Calculations on La<sub>6</sub>LuSe<sub>8</sub> in Fm-3m with PBEsol+U yield a density of states within about 0.4 eV of the Fermi level of 0.473 states/eV per atom.
With DFT-r2SCAN, we obtain for LuMgSn2 in P4/nmm a bulk modulus of 61 GPa.
With MS0, we obtain for Pd<sub>2</sub>Ge<sub>3</sub> in P6<sub>3</sub>/mmc a formation energy of -0.39 eV/atom.
With DFT (LDA), we obtain for C<sub>10</sub>H<sub>4</sub>Cl<sub>4</sub>N<sub>2</sub>O<sub>2</sub> in C2/c (at p = 3 GPa) a calculated smallest direct gap of 2.315 eV.
Calculations on C4H6N2Se3 in P21/c with HSE06+D3 yield a calculated band gap of 3.22 eV.
Calculations on SrOsF<sub>6</sub> in R-3m with SevenNet-0 (machine-learned potential) yield a formation energy of -2.48 eV/atom.
With DFT-HSE06, we obtain for Al<sub>2</sub>SSe<sub>2</sub> in Cc an electron effective mass of 0.24 m_e.
Calculations on TaWS<sub>2</sub>Te<sub>2</sub> in P3m1 (-2.4% isotropic strain within the (0001) plane) with HSE06+D3(BJ) (remark: doubtful: the average over energy may be far from the value at the Fermi level itself, and can even change the other way) yield a density of states within about 0.4 eV of the Fermi level of 0.382 states/eV per atom.
With RPA@r²SCAN, we obtain for WV3CN2 in No. 44 a formation energy of -0.67 eV/atom.
In experiments on unstrained GeO2 (rutile, P42/mnm), the band gap is 4.68 eV (10 K, optical absorption). With evGW0@r²SCAN, we obtain for alpha-cristobalite germania in P4<sub>1</sub>2<sub>1</sub>2 (-2.4% [110] uniaxial strain, lateral dimensions fixed) a calculated band gap of 6.69 eV.
With HSEsol, we obtain for MoFeGa in I4mm (remark: doubtful) an elastic Debye temperature of 500.3 K.
Calculations on Rb<sub>2</sub>K<sub>2</sub>HgP<sub>2</sub> in R-3m with PET-OMat-S (machine-learned potential) yield a bulk modulus of 15 GPa.
With revTPSS, we obtain for La2Rh4FeP3 in P-4m2 a magnetic moment of 0.30 μB/atom.
Calculations on Au7AgCuSn3 in Imm2 with PET-OMat-S (machine-learned potential) yield a formation energy of -0.05 eV/atom.
With DFT-r2SCAN, we obtain for Tl<sub>5</sub>HF<sub>4</sub> in C2/m a mean distance from the Tl site to its 6 nearest neighbours of 2.763 Å.
With DFT (LDA), we obtain for PdPt<sub>2</sub>NiGe<sub>2</sub> in P3m1 (at p = 1.5 GPa) a volume of 14.4 Å³/atom.
Experiment gives unstrained MnCo2Sn (L2_1 Heusler, Fm-3m) a saturation moment per atom of 1.25 μB (magnetic measurements). With DFT-HSE06, we obtain for Heusler MnCo<sub>2</sub>Sn (+1.5% biaxial strain in (111), no Poisson relaxation) a magnetic moment of 1.58 μB/atom.
Calculations on Pd<sub>3</sub>Si<sub>4</sub> in C2/m (+3% isotropic strain within the (100) plane) with PBEsol+DMFT yield a largest lasting moment of a d shell in the paramagnet of 0.000 μB, a largest instantaneous moment of a d shell of 0.764 μB and a mass enhancement of the quasiparticles of 1.008.
With DFT (LDA), we obtain for In2CuAu3Sn3 in P3m1 a calculated band gap of 0.00 eV.
With DFT-r2SCAN, we obtain for Sb<sub>5</sub>Se<sub>4</sub> in I4/m a density of states within about 0.2 eV of the Fermi level of 0.324 states/eV per atom.
Calculations on LiAg<sub>2</sub> in Fd-3m with DFT (LDA) yield a density of states within about 0.2 eV of the Fermi level of 0.307 states/eV per atom, a shear modulus (Hill average) of 33.30 GPa, a Young's modulus (Hill average) of 87.28 GPa, an elastic constant C11 of 105.3 GPa, an elastic constant C12 of 62.47 GPa and an elastic constant C44 of 44.78 GPa.
Calculations on FeNi5Au2N2 in I4/mmm with DFT-PBEsol yield a volume of 10.9 Å³/atom.
Calculations on SrIr<sub>2</sub>P<sub>2</sub> in I4/mmm with DFT-PBEsol yield a density of states within about 0.2 eV of the Fermi level of 0.383 states/eV per atom.
Calculations on ordered CuGa<sub>0.5</sub>Al<sub>0.5</sub>Se<sub>2</sub> in Aem2 (+3.6% isotropic strain within the (001) plane) with DFT-r2SCAN yield a longest distance from Ga to its first shell of neighbours of 2.526 Å and a strain normal to the (001) plane of -4.414 %.
Calculations on Hf<sub>2</sub>FeCoNi<sub>2</sub>GaAl in Pmm2 with DFT-r2SCAN yield a magnetic moment of 0.37 μB/atom.
Calculations on Cd3MgS2Te2 in Pmm2 (-0.8% biaxial strain in the (100) plane) with BLYP+D3 yield a hole mass (harmonic mean over directions) of 0.282 m_e, an energy relative to the unstrained cell of 0.745 meV/atom and a mean in-plane stress, positive in tension of -0.498 GPa.
Calculations on VPt3 in Pm-3m (+3% biaxial strain in the (001) plane) with LDA (VWN) (remark: doubtful) yield a mean Fermi velocity of 2.395 10⁵ m/s.
With DFT-PBEsol, we obtain for YCoZn<sub>4</sub> in F-43m an electron effective mass of 0.89 m_e.
With HSE06+D3, we obtain for Hf<sub>4</sub>SnS<sub>9</sub>Se in P3m1 a volume of 23.2 Å³/atom.
Calculations on Rb<sub>2</sub>Cu<sub>2</sub>TiS<sub>4</sub> in P4<sub>2</sub>/mcm with DFT-r2SCAN yield a hole mass (harmonic mean over directions) of 0.932 m_e.
With PET-OMat-S (machine-learned potential), we obtain for MgLa<sub>3</sub>N in Pmmm (-2% isotropic strain within the (010) plane) an energy relative to the unstrained cell of 5.381 meV/atom and a mean in-plane stress, positive in tension of -1.519 GPa.
Calculations on Cs<sub>2</sub>PoI<sub>6</sub> in Fm-3m (+1.5% isotropic strain within the (110) plane) with HSE12 yield a calculated smallest direct gap of 2.807 eV.